First-principles data

Be2Cd4SeTe5 (space group Pmm2) was studied in PET-MAD-S 1.6 (machine-learned potential), where its average volume per atom equals 30 Å³ per atom.
AgMg (space group R$\bar{3}$m) was studied in WC, where its ρ × λ parallel to the c axis equals 8.899 10⁻¹⁶ Ω m².
Within MACE-MPA-0 (machine-learned potential), ScPO$_4$ (space group I$\bar{4}$) is found to have a C$_{11}$ of 38.19 GPa, a C$_{12}$ of -9.92 GPa, a C$_{13}$ of 7.90 GPa, a C$_{33}$ of 35.80 GPa and a C$_{44}$ of -0.01 GPa.
CsLiTaNbO$_6$ (space group R3m) was studied in GGA-PBEsol, where its D$_{calc}$ equals 6.316 g/cm^3, its mean nearest-neighbor separation equals 2.001 Å, its lattice parameter along the a axis equals 5.697 Å, its lattice parameter c equals 14.30 Å and its mean Cs-site bond distance (CN = 12) equals 2.877 Å.
LuGaO$_3$ (space group C2/m) was studied in MACE-MPA-0 (machine-learned potential), where its lowest Γ-point phonon frequency excluding acoustic modes (imaginary reported as negative) equals -78.94 cm-1.
Within PET-OMAD-S (machine-learned potential), high quartz (SiO$_2$) (+2.4% biaxial strain in the (0001) plane) is found to have a strain energy per atom of 6.811 meV atom⁻¹ and an average in-plane stress (tensile positive) of 3.256 GPa.
Within GGA-PBEsol, Y$_4$AlN$_5$ (space group R$\bar{3}$m) (remark: doubtful: the gap is so narrow that the bands may be inverted) is found to have a hole conductivity effective mass (directional harmonic mean) of 0.399 m₀.
PtWSe$_2$Te$_2$ (space group Pm) was studied in rev-vdW-DF2, where its formation energy from the elements equals -0.2 eV/atom.
Within r²SCAN, Ba$_2$InSbO$_6$ (space group P4/mmm) is found to have a K$_0$ of 139 GPa.
Within GGA-PBEsol, Zn$_8$S$_7$Se (space group P3m1) is found to have an average volume per atom of 20 Å³ per atom.
Within GGA-PBE, VZr2CN2 (space group Immm) is found to have a D$_{calc}$ of 6.666 g/cm^3, a mean nearest-neighbor separation of 2.218 Å, a lattice parameter along the a axis of 3.212 Å, a lattice parameter b of 4.436 Å, a lattice parameter c of 9.561 Å and a mean V-site bond distance (CN = 6) of 2.225 Å.
WMo$_2$ (space group Fmmm) was studied in r²SCAN, where its mean density of states in a window of roughly ±0.2 eV centred on E$_F$ equals 0.490 states/eV per atom and its ⟨v$_F$⟩ equals 8.011 10⁵ m/s.
MoCo9 (space group P-6m2) was studied in PET-OMat-S (machine-learned potential), where its shear modulus (VRH average) equals 80.90 GPa, its VRH-averaged elastic modulus E equals 212.2 GPa, its C$_{11}$ equals 297.4 GPa, its C$_{12}$ equals 166.4 GPa, its C$_{13}$ equals 104.0 GPa and its C$_{33}$ equals 344.3 GPa.
Within PET-OMat-S (machine-learned potential), In$_3$BP$_4$ (space group Pm) is found to have a lowest Γ-point phonon frequency excluding acoustic modes (imaginary reported as negative) of 41.01 cm-1.
Within GGA-PBEsol, a sheet of NbS2 (+3% biaxial strain in its plane) is found to have a work function φ of 6.2 eV.
Within GGA-PBE, AlGaAs$_2$ (space group P$\bar{4}$m2) (-0.8% biaxial strain in the (001) plane) is found to have an average volume per atom of 24 Å³ per atom.
Within PET-MAD-S 1.6 (machine-learned potential), Al4P3As (space group R3m) (+3% shear strain between [0001] and [11-20]) is found to have a strain energy per atom of 2.282 meV atom⁻¹ and a shearing stress of 1.181 GPa.
Ga$_2$SeS (space group R3m) was studied in PBE+D3(BJ) (remark: without LO-TO splitting), where its highest optical phonon frequency at Γ equals 339 cm-1. In the lab, GaSe0.5S0.5 (alloy, layered hexagonal, P63/mmc) shows a highest zone-centre phonon of 340 cm⁻¹ (Raman spectroscopy).
Within PET-OMat-S (machine-learned potential), Sn3Si2GeSe12 (space group P2) (at 2.5 GPa) is found to have an average volume per atom of 27 Å³ per atom.
Sn2Zn3SSe4 (space group Cm) was studied in LDA, where its theoretical band gap E$_g$ equals 0.0 eV.
MnFe$_2$Ni$_9$ (space group P4/mmm) (+2.25% biaxial strain in the (001) plane) was studied in WC, where its magnetization M equals 1.2 μ_B/atom.
Within r²SCAN, TaNbN2 (space group C2/m) is found to have a lattice parameter along the a axis of 10.36 Å, a lattice parameter b of 3.095 Å, a lattice parameter c of 5.461 Å, a D$_{calc}$ of 11.59 g/cm^3, a mean nearest-neighbor separation of 2.141 Å and a β angle of the conventional unit cell of 98.66 degrees.
Within GGA-PBEsol, TiO$_2$(B) (space group C2/m) (-3% biaxial strain in the (001) plane) is found to have a longest Ti bond length in the first coordination shell of 2.149 Å and a strain perpendicular to the (001) plane of 2.969 %.
Within r²SCAN, Sr$_3$Hf$_2$SnO$_9$ (space group P$\bar{3}$m1) (remark: doubtful) is found to have a hole conductivity effective mass (directional harmonic mean) of 1.194 m₀.
WMoSe$_2$Te$_2$ (space group P3m1) (-2% biaxial strain in the (0001) plane) was studied in rev-vdW-DF2, where its theoretical band gap E$_g$ equals 0.6 eV.
A sheet of WMoS4 was studied in r²SCAN, where its theoretical direct band gap equals 1.831 eV.
Within LDA (VWN), 2H-BaMnO$_3$ (space group P6$_3$/mmc) (remark: not the ground state) is found to have a magnetization M of 0.6 μ_B/atom.
Within PET-OMat-S (machine-learned potential), Cd2SeTe (space group P3m1) is found to have a C$_{44}$ of 11.86 GPa, a Poisson's ratio ν$_H$ in the Hill approximation of 0.341, a polycrystalline longitudinal sound velocity of 3.242 km s⁻¹, a transverse elastic wave velocity in the polycrystal of 1.591 km s⁻¹ and a Debye characteristic temperature from elastic data of 165.8 K.
Within LDA, MnIn$_2$TiO$_6$ (space group P$\bar{6}$m2) (-3% uniaxial strain along [11-20], other dimensions held) is found to have a magnetization M of 0.3 μ_B/atom.
YScInN3 (space group P3m1) was studied in GGA-PBEsol, where its static dielectric constant ε$_0$ equals 45.
NaCl-type HoBi was studied in GGA-PBEsol, where its magnetization M equals 1.9 μ_B/atom.
Within r²SCAN, moissanite-6H (SiC) (+1.5% biaxial strain in the (0001) plane, other dimensions held) is found to have a hole conductivity effective mass (directional harmonic mean) of 0.486 m₀. Experimentally, unstrained SiC (6H, P63mc) has a hole mass of 1 m_e.